DFT results

compound  symmetry  system  functional  result  measured
Na2Li3AuSb2  P63/mmc  -  DFT-HSE06  theoretical least direct gap 1.07 eV  -
K2ReI2Cl4  I4/m  -  r2SCAN+rVV10  theoretical band gap 1.75 eV  -
SrLu2Al2O7  I4/mmm  -  DFT-r2SCAN  volume 10.8 Å³ per atom  -
ordered ScPt2In0.5Al0.5  P4/mmm  -  DFT-PBE  bulk modulus 148 GPa  -
Mg3Pt  P63/mmc  -  DFT-r2SCAN  formation energy -0.60 eV per atom  Mg3Pt (P63cm): formation enthalpy = -215.6 kJ/mol, or -0.5586 eV/atom (powder, 298 K, solution calorimetry)
RbLuS2  P-3m1  -  r2SCAN+rVV10  formation energy -2.09 eV per atom  -
U3BC3  P4/nmm  -  DFT-r2SCAN  volume 13.9 Å³ per atom  -
Ti2TeCl4  C2/c  -  r2SCAN+U+rVV10  net magnetic moment 0.00 μB per atom  -
Na2CdO2  Pna21  -  DFT-r2SCAN  density 4.46 g/cm³; cohesive energy 3.11 eV/atom  -
β-ZrSi  Cmcm  compare: elements  RPBE  volume in RPBE 18.00 Å³ per atom; formation energy in RPBE -0.915 eV per atom  volume = 17.49 Å³/atom (diffraction); ZrSi (phase not stated): formation enthalpy = -159 kJ/mol, or -0.824 eV/atom
FeReF7  P1  -  r2SCAN+U  largest atomic moment 3.85 μB; magnetisation 0.00 T; lead of parallel spins over the best other order -108.3 meV per magnetic atom  -
filled skutterudite LaRh4P12  -  -  DFT-r2SCAN  net magnetic moment 0.00 μB per atom  -